compound; space group; system; method; remark; computed energy band gap [eV]; experiment
SrTiNi2Sb2; R3m, no. 160; (11-20) facet, 4.3 Å thick layer; LDA; -; 0.38; -
InAsCrO6; P312; -; PW91; -; 0.00; -
CsGaSe3; P21/c, no. 14; -; PBE0@PBE; -; 3.39; band gap = 2.17 eV (monoclinic, one-dimensional chains with diselenide units, powder, UV/vis diffuse reflectance)
Cd5HgS3Te3; Pm, no. 6; -; mBJ; -; 1.13; -
Si2Ge2H; -; 2D form; HSE06@PBE; -; 1.04; -
B1 rubidium chloride; -; (001) facet, 13.1 Å thick layer; LDA; -; 4.59; bulk RbCl (rocksalt, Fm-3m): band gap = 8.2 eV (80 K, direct, Γ15(3/2)-Γ1 interband threshold, optical absorption)
hcp La; P63/mmc; (0001) surface, 12.1 Å film; PBE+D3(BJ); -; 0.00; bulk La (Fm-3m): band gap = 0 eV (a metal, no gap)
Hf4TiSnS12; P-1, no. 2; -; rev-vdW-DF2; -; 0.18; -
La2OS2; P21/c; -; HSE06; -; 3.31; -
rhombohedral perovskite lanthanum gallate; -; (11-20) facet, 5.5 Å thick layer; revPBE+D3(BJ); -; 3.13; bulk LaGaO3 (Pnma): band gap = 4.4 eV
IrCuAl2; Cmme; (110) surface, 10.8 Å film; PBE; -; 0.00; -
ordered Mg0.5Zn0.5O; P-6m2, no. 187; (11-20) facet, 3.5 Å thick layer; HSE06@PBE; -; 3.10; Mg0.5Zn0.5O (alloy): band gap = 4.5 eV (film)
B2PSb; P3m1; (11-20) surface, 8.7 Å film; PBEsol; -; 0.35; -
SrPbF4; R-3m, no. 166; (11-20) facet, 6.2 Å thick layer; HSE06@PBE; -; 5.75; -
PdNi; C2/m, no. 12; (100) facet, 12.8 Å thick layer; LDA; -; 0.00; -
hexagonal close-packed nickel; -; (10-10) facet, 10.6 Å thick layer; LDA; -; 0.00; bulk Ni (Fm-3m): band gap = 0 eV (a metal, no gap)
Zr3CuPd3Si2; P-62m, no. 189; -; PBE; -; 0.00; -
galena (PbS); Fm-3m; -; HSE06; -; 0.77; band gap = 0.4 eV (bulk)
TiNbAl6; Cmmm, no. 65; -; PBEsol; -; 0.00; -
Ge2N2O; Cmc21, no. 36; -; HSE06@PBE; -; 4.33; -
PbZnPF; P4/nmm, no. 129; (100) facet, 7.9 Å thick layer; HSE06@PBE; -; 1.80; -
Co3Al4; Cm, no. 8; -; PBEsol; -; 0.00; -
GeSi2N4; P21/m, no. 11; (010) facet, 7.4 Å thick layer; PBEsol; -; 1.07; -
ZrSnS2Se2; Pm; sheet, 3 layers; HSE06; doubtful: so small a gap may close between the k-points; 0.02; -
Ga3PAsSb; P3m1, no. 156; (11-20) facet, 4.0 Å thick layer; r²SCAN; -; 1.82; -
V3Al3Bi2Sb; C2, no. 5; -; AM05; -; 0.00; -
Li2TiF6; P42/mnm; (001) surface, 18.1 Å film; PBEsol; -; 4.62; -
zincblende gallium phosphide; F-43m, no. 216; (110) facet, 7.8 Å thick layer; HSE06; -; 1.98; bulk GaP (zincblende, F-43m): band gap = 2.25 eV (300 K)
GaAl5N6; -; (10-10)-oriented film, film thickness ca. 9 Å, Miller–Bravais indices {11-20} in the hexagonal parent, Sc substitution at the outermost Al positions; PBEsol; -; 2.11; -
Cd2MgSe3; I-4m2, no. 119; -; r²SCAN; -; 1.71; -
hcp Ag; P63/mmc; (0001) surface, 7.1 Å film; MS2; -; 0.00; bulk Ag (Fm-3m): band gap = 0 eV (a metal, no gap)
ordered Ga0.2Al0.8P; Imm2, no. 44; (100) facet, 5.8 Å thick layer; r²SCAN; -; 0.70; -